DFT results

According to WC, ordered Hf$_{0.75}$Zr$_{0.25}$O$_2$ (space group P$\bar{4}$m2, No. 115) ((100) plane strained biaxially by -2.25%) has a calculated electronic band gap of 4.2 eV. At the GGA-PBEsol level, intermetallic Ta$_2$WNb$_2$ (space group I4mm, No. 107) shows an E$_{form}$ of 0.0 eV atom⁻¹. At the HISS level, the francium platinum hydride FrPtH$_2$ (space group Cmcm, No. 63) shows an average volume per atom of 24 Å³ per atom. At the GGA-PBEsol level, BaZrP2O8 (space group P-3m1) (remark: without LO-TO splitting) shows an ω$_{max}$(Γ) of 1182 cm⁻¹. At the GGA-PBEsol level, FeCo3Ni2Zn2N2 (space group Fmmm) shows an E$_{form}$ of -0.2 eV atom⁻¹. At the HSE06+D3 level, GaCl$_2$Br (space group C2/m, No. 12) (6 GPa) shows a calculated minimum direct band gap of 5.139 eV. According to rev-vdW-DF2, ordered Sn$_{0.5}$Ge$_{0.5}$S$_{0.5}$Te$_{0.25}$Se$_{0.25}$ (space group Pm, No. 6) has an average volume per atom of 25 Å³ per atom. According to PET-OMAD-S (machine-learned potential), CsSnSb (space group P3m1) (remark: doubtful: it relaxed to a cell whose proportions differ from the given one's by over 8%) has an E$_{form}$ of -0.4 eV atom⁻¹. According to LDA, Be4Se3O (space group P-43m) has a one-third of the trace of the high-frequency dielectric tensor of 6.196, a zero-frequency electronic refractive index (directional average) of 2.489 and a birefringence (n$_e$ − n$_o$) of 0.000. According to PET-OMat-S (machine-learned potential), Cs$_2$HfBr$_5$I (space group I4mm, No. 107) (uniaxially strained by +2% along [110], zero transverse strain) has an elastic strain energy of 0.579 meV/atom and a stress along the uniaxial loading direction (positive for tension) of 0.219 GPa. According to rVV10, W$_2$SnS$_3$Se$_3$ (space group Cm, No. 8) ((001) plane strained biaxially by -1.6%) has an average volume per atom of 22 Å³ per atom. According to HSE06, Pb$_3$S$_2$Se (space group C2/c, No. 15) ((001) plane strained biaxially by -0.8%) has a calculated minimum direct band gap of 0.817 eV, an elastic strain energy of 0.918 meV/atom and an average in-plane stress (tensile positive) of -0.672 GPa. According to BEEF-vdW, intermetallic PdPtAuCu$_2$ (space group Cm, No. 8) has an average DOS within approximately ±0.4 eV of the Fermi level of 0.548 states/eV per atom and an enthalpy of mixing ΔH$_{mix}$ from the C2/m end members Pd$_2$AuCu$_2$ and Pt$_2$AuCu$_2$ of -0.960 meV/atom. According to vdW-DF-cx, HfPdGeSi (space group Pmn2$_1$, No. 31) has an average DOS within approximately ±0.2 eV of the Fermi level of 0.385 states/eV per atom. According to r²SCAN, the rubidium chromium fluoride RbCrF$_6$ (space group R$\bar{3}$, No. 148) ((0001) plane strained biaxially by -3.6%) has an average volume per atom of 14 Å³ per atom. At the r2SCAN+D3(BJ) level, YBO2Se (space group Cmc21) (remark: doubtful) shows a hole eff. mass (directional harmonic avg.) of 0.731 m₀. According to MACE-MPA-0 (machine-learned potential), intermetallic SrMgAuGa (space group R3m, No. 160) has an E$_{form}$ of -0.5 eV atom⁻¹. According to GFN1-xTB (tight binding), Ga3AlPAs3 (space group P3m1) (-1% biaxial strain in the (0001) plane) has an average volume per atom of 23 Å³ per atom. According to r2SCAN+rVV10, cubic ceric oxide has an average volume per atom of 13 Å³ per atom. When it is measured, the volume is 13.19 Å³/atom (295 K, diffraction). According to GGA-PBEsol, Sr6Ag3AlSn2 (space group C2) (+2% uniaxial strain along [001], other dimensions held) has a calculated electronic band gap of 0.0 eV. According to HSE06, CMn2 (space group P-3m1) has a net magnetization of 2.0 μ_B/atom. According to r²SCAN, intermetallic Sc$_3$CoIn$_2$ (space group P4/mmm, No. 123) ((110) plane strained biaxially by -1.2%) has a calculated electronic band gap of 0.0 eV. At the HSE06 level, intermetallic Au$_3$Ag (space group P$\bar{6}$m2, No. 187) shows an average volume per atom of 18 Å³ per atom. According to r²SCAN, ordered In$_{0.5}$Ga$_{0.5}$Sb$_{0.25}$As$_{0.75}$ (space group P4mm, No. 99) has an E$_{form}$ of 0.0 eV atom⁻¹. At the GGA-PBEsol level, ordered SrRhGe$_{0.5}$Si$_{0.5}$ (space group P4mm, No. 99) shows an elastic constant C$_{33}$ of 23.50 GPa, an elastic constant C$_{44}$ of 26.09 GPa, a Drude plasma energy ħω_p averaged over directions of 3.512 eV, an intraband plasma frequency ω$_p$ (E ∥ ab) of 3.221 eV, a Drude ħω_p (c-axis component) of 4.032 eV and a mean ρ$_0$ × λ over crystal directions of 19.48 10⁻¹⁶ Ω m². At the M06-SX level, ordered Mg$_{0.5}$Zn$_{0.5}$SnAs$_2$ (space group Pc, No. 7) shows a calculated electronic band gap of 1.2 eV. According to LDA, the barium lithium gold arsenide Ba$_2$LiAuAs$_2$ (space group P$\bar{6}$m2, No. 187) ((10$\bar{1}$0) plane strained biaxially by -1%) has an average DOS within approximately ±0.2 eV of the Fermi level of 0.025 states/eV per atom. At the HSE06 level, the rubidium potassium gold antimonide RbKAuSb (space group P2$_1$/m, No. 11) (remark: doubtful) shows a hole eff. mass (directional harmonic avg.) of 1.561 m₀. According to r2SCAN+D4, the potassium gallium silicide KGaSi (space group P$\bar{6}$m2, No. 187) has an E$_{form}$ of -0.2 eV atom⁻¹. According to LDA, K3InI4 (space group I4/mmm) (+2% uniaxial strain along [100]) has an average volume per atom of 40 Å³ per atom. According to HSE06, intermetallic NbPt$_4$ (space group I4/m, No. 87) has a bulk modulus B of 273 GPa. According to GGA-PBEsol, ordered Cs$_{1.5}$K$_{0.5}$AuAs$_{0.5}$P$_{0.5}$ (space group Pm, No. 6) (+2% biaxial strain parallel to (001), zero out-of-plane strain) has a frequency of the lowest Γ-point optical mode (negative values denote imaginary frequencies) of 31.42 cm⁻¹.